DFT results

hybrid DFT (HSE06) predicts that a (110) film of RuCuZn2 (about 8 Å thick) has a calculated band-gap energy of 0.00 eV.

optPBE-vdW gives B3InSb3As (space group Pmm2, no. 25) a density of states within about 0.4 eV of the Fermi energy of 0.238 states/eV per atom.

DFT (PBEsol) gives CuAgScY (space group F-43m, no. 216) a density of states within about 0.2 eV of the Fermi energy of 0.692 states/eV per atom, an isotropic shear modulus μ (Hill approximation) of 30.51 GPa, a Young's modulus E in the Hill approximation of 81.75 GPa, a stiffness matrix element C11 of 125.8 GPa, a stiffness matrix element C12 of 64.57 GPa and a stiffness matrix element C44 of 30.43 GPa.

DFT (r2SCAN) predicts that ordered Cd0.8Zn0.2Se0.2Te0.8 (space group I-4m2, no. 119) has a mean atomic volume of 32.5 Å³ per atom.

hybrid DFT (HSE06) gives the (11-20) surface of RaSnF6 (space group R-3) (3.8 Å film) a valence band maximum below the vacuum level of 10.60 eV.

DFT (r2SCAN) gives a BiPd2Ca2(100) slab (space group C2/c, no. 15) (4.9-Å-thick slab) a nearest-neighbor distance averaged over all atoms of 2.785 Å, a z_max − z_min of the slab's atomic positions of 2.985 Å and a shortest interatomic distance of 2.784 Å.

hybrid DFT (HSE06) gives an O dopant on a F site (OF) (site 4 of 6) in CrInBF6 (space group P1, no. 1) (with 4.17% oxygen) a calculated widest band gap in the vicinity of the Fermi level of 1.573 eV, a calculated energy separation between the highest filled and lowest empty states of 1.100 eV, a total spin magnetic moment of the cell of 15 μ_B and a maximum site-projected spin moment of 3.687 μ_B.

DFT (PBEsol) gives Ag3MoS4 (space group Fmm2, no. 42) a unit-cell parameter a of 8.015 Å, a lattice constant b of 8.024 Å, a unit-cell parameter c of 10.86 Å, a ρ_calc of 5.211 g/cc, a nearest-neighbor distance averaged over all atoms of 2.331 Å and an average bond length from Mo to its 4 closest atoms of 2.236 Å.

hybrid DFT (HSE06) gives a NbTa6(10-11) slab (space group R-3, no. 148) (8.2-Å-thick slab) a workfunction of 3.95 eV.

r2SCAN+rVV10 predicts that a neutral Li interstitial in Cd2Hg3S3Se2 (space group Imm2) (30-atom cell, from the pure elements) has an E_form of -0.80 eV.

hybrid DFT (HSE06) predicts that a Bi2U(001) slab (space group P4/nmm, no. 129) (8.8-Å-thick slab) (remark: not the ground state) has a calculated band-gap energy of 0.00 eV. As measured, bulk Bi2U (P4/nmm) has a band gap of 0 eV (a metal, no gap).

WC predicts that a Sb dopant on a Ru site (SbRu) in pyrite-type RuO2 (1 in every 8 substituted) has a density of states within about 0.4 eV of the Fermi energy of 0.582 states/eV per atom.